Q: What does rev-vdW-DF2 give for rhombohedral GeSb₂Se₂Te₂ (R3m, rhombohedral)?
A: The electron effective mass is 0.14 electron masses.

Q: What does PBEsol give for orthorhombic NbW₃ (010) (Cmmm, orthorhombic) (thickness t = 9.0 Å)?
A: The mean distance to the nearest neighbour is 2.694 Å, the distance between the film's outermost nuclei is 6.806 Å and the shortest distance between two atoms is 2.660 Å.

Q: What does PBE give for tetragonal TaTe₄ (110) (P4/mcc, tetragonal) (thickness t = 9.4 Å)?
A: The mean distance to the nearest neighbour is 2.855 Å, the distance between the film's outermost nuclei is 8.458 Å and the shortest distance between two atoms is 2.828 Å.

Task: estimate the PBE result for trigonal InGaPSb (112̄0) (P3m1, trigonal) (thickness t = 4.3 Å).
Answer: electron affinity 3.80 eV

Task: estimate the LDA result for a neutral H interstitial in W2B (I4/mcm) (24-atom cell, W-rich) (remark: doubtful: it includes the strain energy of another functional's geometry).
Answer: formation energy 0.33 eV

Q: What does HSE06@PBE give for antimony at the tellurium position in a sheet of InTeI (12.5% Sb-doped)?
A: The calculated widest gap near the Fermi level is 1.533 eV, the calculated gap between filled and empty levels is 0.862 eV and the largest spin moment on one atom is 0.182 μB.

Q: What does PBEsol give for cubic CsRb₃Cl₄ (Im3̄m, cubic)?
A: The static dielectric constant is 8.6.

Task: estimate the PET-MAD-S 1.6 (machine-learned potential) result for trigonal TaMoCN (112̄0) (P3m1, trigonal) (thickness t = 7.3 Å).
Answer: surface energy 2.56 J/m²

Task: estimate the r2SCAN result for Al3AsSb2 (Cm).
Answer: calculated widest gap near the Fermi level 1.324 eV and calculated gap between filled and empty levels 1.324 eV

Q: What does PBEsol give for 1T-PdTe₂ (112̄0) (thickness t = 8.1 Å)?
A: The calculated band gap is 0.00 eV.
Experiment gives bulk PdTe2 (P-3m1) a band gap of 0 eV (a metal, no gap).

Q: What does PBE+D3(BJ) give for trigonal In₄As₃Sb (112̄0) (P3m1, trigonal) (thickness t = 11.1 Å) (remark: doubtful: it includes the strain energy of another functional's geometry)?
A: The surface energy is 0.55 J/m².

Q: What does PBE give for monoclinic MgGeO₃ (001) (C2/m, monoclinic) (thickness t = 11.8 Å)?
A: The ionization energy is 6.98 eV.

Task: estimate the HSE06@PBE result for CuPt-ordered Ga₂PAs.
Answer: calculated smallest direct gap 1.804 eV
Experiment gives GaP0.5As0.5 (alloy, F-43m) a smallest direct gap of 2.04 eV (polycrystal, 1e+17 carriers per cm³, 300 K, electroreflectance).

Q: What does PBE give for Hf5ZrN4 (Pm)?
A: The calculated band gap is 0.00 eV.

Task: estimate the LDA result for the (110) surface of Na2PtH6 (Fm-3m) (10.2 Å film).
Answer: ionization energy 6.21 eV

Q: What does PBEsol give for monoclinic TaNbV₂O₁₀ (Pm, monoclinic) (remark: doubtful: it relaxed to a cell whose proportions differ from the given one's by over 8%)?
A: The energy of mixing from TaVO5 and NbVO5 in the P2/m structure is 0.124 meV/atom.

Task: estimate the PBE result for FeB-type ZrSi (010) (thickness t = 5.7 Å).
Answer: density of states within about 0.2 eV of the Fermi level 0.419 states/eV per atom

Task: estimate the PBEsol result for hexagonal LaBr₃.
Answer: formation energy -2.20 eV per atom
In the lab, it shows a formation enthalpy of -904.3 kJ/mol (298.15 K, quoted from Cordfunke and Konings' critical assessment).

Task: estimate the rev-vdW-DF2 result for r-BN.
Answer: electron effective mass 0.50 electron masses

Task: estimate the PBEsol result for manganese at the silicon position in monoclinic Ge₅Si (P2₁, monoclinic) (substitution level 1/4).
Answer: lattice constant a 5.649 Å, lattice constant b 5.681 Å, lattice constant c 8.851 Å, mean distance from the doped site to its 4 nearest neighbours 2.394 Å and change in volume per atom 0.275 %

Q: What does PBE+D3(BJ) give for a nanosheet of monoclinic Hf₃S₅Se (Cm, monoclinic) (2 layers thick)?
A: The electron affinity is 5.15 eV.

Task: estimate the PW91 result for carbon at the nitrogen position (next to 3 B) in trigonal SbBN₂ (P3̄m1, trigonal) (substitution level 1/16).
Answer: net spin moment of the cell 1 μB and largest spin moment on one atom 0.492 μB

Task: estimate the PBEsol result for orthorhombic TiPdSi₂ (Pmc2₁, orthorhombic).
Answer: density of states within about 0.2 eV of the Fermi level 0.432 states/eV per atom

Task: estimate the SCAN result for Cs2TlInI4 (P2/m).
Answer: calculated band gap 2.82 eV

Q: What does PBE give for the neutral phosphorus vacancy (site 1 of 3) in monoclinic In₆NP₅ (P2, monoclinic) (24-atom simulation cell, with respect to the elemental phases)?
A: The formation energy is 2.10 eV.

Task: estimate the PBE+D3(BJ) result for a sheet of WMoTe4 (Pmn21) (2 layers).
Answer: cleavage energy 0.60 J/m²

Task: estimate the PBE result for a thin film exposing the (111) face of La₃In (≈9 Å thick, In → Mg substitution at the outermost In sites).
Answer: calculated band gap 0.00 eV

Q: What does PET-OMat-S (machine-learned potential) give for rhombohedral MnFeCo₆Si₈ (R3, rhombohedral)?
A: The volume is 11.0 Å³ per atom.

Q: What does PBE give for monoclinic Ga₃AlAsP₂Sb (Cm, monoclinic)?
A: The lattice constant a is 7.018 Å, the lattice constant b is 4.061 Å, the lattice constant c is 13.52 Å, the density is 4.331 g/cm³, the mean distance to the nearest neighbour is 2.439 Å and the mean distance from As to its 4 nearest neighbours is 2.489 Å.

Q: What does LDA give for dhcp Al?
A: The density of states within about 0.4 eV of the Fermi level is 0.421 states/eV per atom.

Task: estimate the r2SCAN result for a neutral sulfur antisite on the selenium site (next to 3 Be and 1 Cd) in trigonal BeCd₃S₂Se₂ (P3m1, trigonal) (32 atoms per supercell).
Answer: calculated widest gap near the Fermi level 1.339 eV and calculated gap between filled and empty levels 1.339 eV

Q: What does MEAM (force field) give for Pt (Fm-3m)?
A: The volume is 15.0 Å³ per atom.
In the lab, it shows a volume of 15.09 Å³/atom (diffraction).